DFT results

crystal & space group & expt. & method & V/N [Å³ per atom] \\
\hline
Sr$_{7}$Bi$_{16}$TiO$_{48}$ & C2/m & - & DFT-HSE06 & 15.4 \\
Zn$_{8}$NiTa$_{15}$N$_{32}$ & C2 & - & DFT-r2SCAN & 11.8 \\
Pd$_{2}$In$_{2}$Ga & P$\bar{3}$m1 & - & DFT-r2SCAN & 18.6 \\
LiCu$_{15}$Al$_{16}$Se$_{24}$S$_{8}$ & P1 & - & B3LYP & 22.0 \\
Pd$_{12}$Au$_{3}$Sb & P4/mmm & - & DFT-r2SCAN & 15.7 \\
Ta$_{2}$Cu & I4/mcm & - & DFT-PBEsol & 15.6 \\
RaGd$_{2}$O$_{4}$ & Pnma & - & DFT-r2SCAN & 16.7 \\
MnSn(BO$_{3}$)$_{2}$ & R$\bar{3}$ & volume = 10.15 Å³/atom (diffraction) & r²SCAN+U & 10.1 \\
La$_{5}$AsSe$_{4}$ & I4/mmm & - & r²SCAN+rVV10 & 28.4 \\
Cd3IrO6 & R-3 & - & DFT-r2SCAN & 13.3 \\
Ni5Ir6 & P-1 & - & DFT-r2SCAN & 12.7 \\
alpha-LiPrW$_{2}$O$_{8}$ & - & volume = 12.93 Å³/atom (diffraction) & DFT-r2SCAN & 13.2 \\
SrCa7Ge16O40 & C2 & - & DFT-HSE06 & 11.5 \\
Sr$_{5}$ZnNb$_{36}$O$_{96}$ & C2 & - & DFT-r2SCAN & 12.9 \\
Li$_{7}$Hg$_{2}$ & P$\bar{3}$m1 & - & DFT-r2SCAN & 17.4 \\
Bi$_{3}$Ga$_{5}$O$_{12}$ & Ia$\bar{3}$d & - & DFT-HSE06 & 12.3 \\